Simulation summary

At the PBEsol level, AlSc₃O (No. 221) (remark: without LO-TO splitting) shows a maximum zone-center phonon frequency (no LO-TO splitting) of 508 1/cm.
At the mBJ level, IrCaNaH₆ (No. 129) (under biaxial strain of +1.6% in the (001) plane) shows a theoretical minimum vertical band gap of 4.114 eV.
According to r²SCAN, BaPbUCoO6 (I-4m2) has a net spin moment of 0.30 μB/atom.
According to PET-OMat-S (machine-learned potential), Pt₃Rh₄ (No. 44) has an average volume per atom of 14.7 Å3/atom.
According to SevenNet-0 (machine-learned potential), OsMn2Al3 (P4/mmm) has a minimum optical phonon frequency ω_min at the Γ point (imaginary modes negative) of -101.1 1/cm.
According to PBEsol, 3R-CuLaO₂ (under biaxial strain of -0.8% in the (101̄0) plane) has an energy relative to the unstrained structure of 1.529 meV per atom and an average in-plane normal stress (+ tensile, − compressive) of -1.594 GPa.
At the HSE12 level, Cd₂CaS₃ (No. 12) shows a theoretical band gap E_g of 2.95 eV.
At the r2SCAN+rVV10 level, Sn₄S₃Se (No. 38) shows a distance from Se to its farthest first-shell neighbor of 2.968 angstrom.
At the HSE06 level, Zr₆Ge₂N (No. 162) shows an average volume per atom of 20.3 Å3/atom.
At the HSE06 level, PbCsBr₃ (No. 63) (uniaxial strain ∥ [100]: +1%) shows a distance from Pb to its farthest first-shell neighbor of 3.080 angstrom and an average lateral strain of -0.301 %.
According to LDA, Mo₁₇O₄₇ (No. 10) has a theoretical band gap E_g of 0.00 eV.
At the LDA level, GaRh₄Mg₃ (No. 123) shows a theoretical band gap E_g of 0.00 eV.
According to BEEF-vdW, CsZnP (P-6m2) has a theoretical band gap E_g of 0.76 eV.
At the PBEsol+U+SOC level, Ce5P4S (Immm) shows a theoretical band gap E_g of 0.00 eV.
According to vdW-DF-C09, CdTaI₄ (No. 12) (remark: doubtful: a missing or small moment may come from starting with too little spin, or none) has a theoretical band gap E_g of 0.00 eV.
At the PBEsol+DMFT level, VCr₂CdO₆ (No. 146) (R3-type order, 100% pairs of dissimilar atoms) shows a largest screened d-shell local moment in the paramagnetic phase of 2.912 μB and a largest equal-time local magnetic moment of any d shell of 3.058 μB.
According to LDA, C18H8S4 (P21/c) has a theoretical band gap E_g of 1.82 eV.
At the r2SCAN+D3(BJ) level, Bi₂S₂Se (No. 166) shows a minimum optical phonon frequency ω_min at the Γ point (imaginary modes negative) of 42.40 1/cm.
According to PET-OMAD-S (machine-learned potential), WV₆ (No. 148) has a minimum optical phonon frequency ω_min at the Γ point (imaginary modes negative) of 118.7 1/cm.
According to HISS, CuAu₃ (No. 59) has an average volume per atom of 16.3 Å3/atom. In the lab, CuAu3 (Pm-3m) shows a volume of 15.76 Å³/atom (diffraction).
At the vdW-DF3-opt1 level, SnMg₂Rh₂ (No. 164) shows a near-Fermi-level density of states (DOS, window half-width ≈ 0.2 eV) of 0.453 states/eV per atom.
At the r²SCAN level, InK₄BrCl₄ (No. 8) (under biaxial strain of +2.4% in the (001) plane) shows an average volume per atom of 33.3 Å3/atom.
At the rev-vdW-DF2 level, MoWSSe₃ (No. 6) (uniaxial strain ∥ [010]: -1.6%) (remark: doubtful) shows a CBM effective mass of 0.61 mₑ.
At the LDA level, Ga2SeS (R3m) (+2% biaxial strain in the (0001) plane) shows a hole conductivity effective mass (directional harmonic mean) of 0.208 mₑ, an energy relative to the unstrained structure of 6.513 meV per atom and an average in-plane normal stress (+ tensile, − compressive) of 2.424 GPa.
At the PBEsol level, In₃S₄ (No. 215) shows a formation enthalpy of -0.46 eV per atom.
At the r²SCAN level, C₆H₂₂Cl₄N₂Sn (No. 2) (remark: doubtful: it includes the strain energy of another functional's geometry) shows a formation enthalpy of -0.40 eV per atom.
According to BLYP, CoAuO₂ (No. 166) has an average volume per atom of 11.9 Å3/atom.
At the vdW-DF3-opt1 level, BiGa₃Te₂ (No. 139) shows a near-Fermi-level density of states (DOS, window half-width ≈ 0.2 eV) of 0.375 states/eV per atom.
At the r²SCAN level, CdBaNaSb (No. 129) (remark: doubtful) shows a near-Fermi-level density of states (DOS, window half-width ≈ 0.2 eV) of 0.377 states/eV per atom.
At the r²SCAN level, spinel Ti₂ZnO₄ (remark: doubtful: the cells may be in different spin or electronic states, so their differences needn't come from the stated change) shows a formation enthalpy of -2.75 eV per atom.
At the rev-vdW-DF2 level, NiS2 (P-3m1) shows a near-Fermi-level density of states (DOS, window half-width ≈ 0.2 eV) of 0.463 states/eV per atom, an average Fermi velocity of 4.376 10⁵ m/s, an isotropic shear modulus μ (Hill approximation) of 37.48 GPa, a Young's modulus (Voigt–Reuss–Hill average) of 95.29 GPa, a single-crystal elastic constant C11 of 202.5 GPa and a single-crystal elastic constant C12 of 65.64 GPa.
At the PET-OMat-S (machine-learned potential) level, CoIrNi2Si4 (Pmm2) shows an isotropic shear modulus μ (Hill approximation) of 84.36 GPa, a Young's modulus (Voigt–Reuss–Hill average) of 221.0 GPa, a Voigt-Reuss-Hill Poisson ratio ν_VRH of 0.310, a polycrystalline longitudinal sound velocity of 6.096 km s⁻¹, a polycrystalline shear wave velocity of 3.200 km s⁻¹ and a Debye temperature Θ_D from the average sound velocity of 463.9 K.